Calculated properties

With PET-OMAD-S (machine-learned potential), we obtain for hafnium tantalum boride (Hf3TaB8) [P6/mmm, No. 191] a Hill shear modulus of 205.7 GPa, an isotropic Young's modulus in the Voigt–Reuss–Hill (VRH) scheme of 475.8 GPa, an elastic stiffness constant C11 of 541.2 GPa, an elastic stiffness constant C12 of 49.64 GPa, an elastic stiffness constant C13 of 140.4 GPa and an elastic stiffness constant C33 of 347.5 GPa.

Calculations on CsAu intermetallic [Pm-3m, No. 221] (biaxially strained by +1.6% in the (110) plane) with PBEsol yield a volume of 37 A^3/atom. Experimentally, unstrained CsAu (Pm-3m) has a volume of 38.60 Å³/atom (293 K, diffraction).

Calculations on Li2CuPb intermetallic [F-43m, No. 216] with rVV10 yield a volume of 17 A^3/atom.

Calculations on D019 Ti3Sn [P6_3/mmc, No. 194] with PBEsol yield a volume of 17 A^3/atom.

With r²SCAN, we obtain for NaCl-type ScSb (at 1.5 GPa) an electron-phonon coupling strength λ of 0.094 and an electron mean free path at 300 K of 32.07 nm.

With PET-OMat-S (machine-learned potential), we obtain for hafnium tungsten carbide (HfWC) [P3m1, No. 156] an elastic stiffness constant C44 of 92.23 GPa, a Poisson's ratio from the Hill-averaged bulk and shear moduli of 0.291, a longitudinal sound speed in the polycrystalline material of 4.963 km s⁻¹, a polycrystalline transverse sound velocity of 2.693 km s⁻¹ and an elastic Debye temperature θ_D of 370.0 K.

Calculations on half-Heusler ScPtSb with PET-OMAD-S (machine-learned potential) (remark: without LO-TO splitting) yield a highest Γ-point phonon frequency of 226 cm^-1.

With PET-OMAD-S (machine-learned potential), we obtain for ruthenium phosphide (Ru2P) [Fm-3m, No. 225] (remark: without LO-TO splitting) a highest Γ-point phonon frequency of 379 cm^-1.

Calculations on LiPt2 intermetallic [Fd-3m, No. 227] with PBEsol yield a volume of 17 A^3/atom. Experiment gives it a volume of 18.29 Å³/atom (diffraction).

With PET-OMAD-S (machine-learned potential), we obtain for NbRe2 [P-3m1] (remark: without LO-TO splitting) a highest Γ-point phonon frequency of 237 cm^-1.

With HSE06@PBE, we obtain for alpha-LiAlO2 [R-3m, No. 166] (biaxially strained by +0.8% in the (11-20) plane) a calculated minimum direct energy gap of 8.210 eV.

With LDA, we obtain for CsCl-type RuSi [Pm-3m, No. 221] a volume of 12 A^3/atom.